Computed values

Within DFT-r2SCAN, C substituting for N (site 2 of 2) in δ-MoN (P63mc) (1 in 16) is found to have a N(E) within ~0.4 eV of E<sub>F</sub> of 0.384 states/eV per atom.
Within DFT-PBEsol, the (001) facet of insizwaite (platinum dibismuthide) (10.1 Å slab) is found to have a N(E) within ~0.2 eV of E<sub>F</sub> of 0.443 states/eV per atom.
Within r2SCAN+D3(BJ), a chlorine substitutional on selenium (site 4 of 4) in monoclinic Hf<sub>2</sub>ZrS<sub>2</sub>Se<sub>4</sub> (Cm, monoclinic) (1 out of 12) is found to have a unit-cell edge length a of 13.83 Å, a cell length b of 3.700 Å, a c of 8.837 Å, a doped-site bond distance d<sub>avg</sub>, averaged over the 3 nearest neighbours of 2.697 Å and a relative change in volume per atom of -0.738 %.
When Cd0.5Zn0.5S0.5Se0.5 (wurtzite, P63mc) is measured, the band gap is 2.45 eV (film, 300 K, optical transmission). Neutral antisite selenium on the sulfur sublattice in trigonal CdZnSSe (P3m1, trigonal) ((0001) biaxial strain ε = -1.5% (indexed on the ordered crystal's axes), 36 atoms per cell) was studied in HSE06@PBE, where its calculated largest gap near E<sub>F</sub> equals 1.698 eV and its calculated energy of the lowest unoccupied state relative to the highest occupied state equals 1.698 eV.
A sulfur substitutional on boron in AlB2-type yttrium diboride (1 out of 16) was studied in PW91 (remark: doubtful: it includes the strain energy of another functional's geometry), where its substitution energy equals -0.7 eV.
Within DFT-PBE, a neutral nitrogen interstitial in orthorhombic LiBC<sub>5</sub> (Amm2, orthorhombic) (28 atoms per supercell) is found to have a largest host-atom relaxation distance of 0.466 Å.
Within DFT-PBEsol, monoclinic HfWN<sub>2</sub>O<sub>2</sub> (Pc, monoclinic) (remark: doubtful) is found to have a CBM effective mass of 0.94 m_0.
triclinic Ga<sub>3</sub>Al<sub>3</sub>As<sub>4</sub>P<sub>2</sub> (P1, triclinic) was studied in GFN1-xTB (tight binding), where its polycrystalline longitudinal sound velocity equals 5.153 km s⁻¹, its polycrystalline shear wave velocity equals 2.825 km s⁻¹ and its elastic-constant Debye temperature T<sub>D</sub> equals 332.8 K.